Task: estimate the r²SCAN0 result for CoTiO3 (R-3).
Answer: computed least direct gap 4.96 eV

Q: What does DFT-r2SCAN give for Ca2N (#166)?
A: The isotropic shear modulus is 15.8 GPa, the isotropic Young's modulus is 41.5 GPa, the isotropic Poisson's ratio is 0.310, the elastic constant C11 is 107 GPa, the elastic constant C12 is 29.4 GPa and the elastic constant C13 is 5.3 GPa.

Task: estimate the evGW0 result for wurtz-stannite AgCd2GaS4 (single point on the r2SCAN geometry).
Answer: computed band gap 2.58 eV
In the lab, it shows a band gap of 2.28 eV (single crystal, 297 K, optical absorption edge).

Q: What does rev-vdW-DF2 give for tiemannite (HgSe)?
A: The computed band gap is 0.00 eV.
As measured, it has a band gap of 0.0 eV (zero-gap material).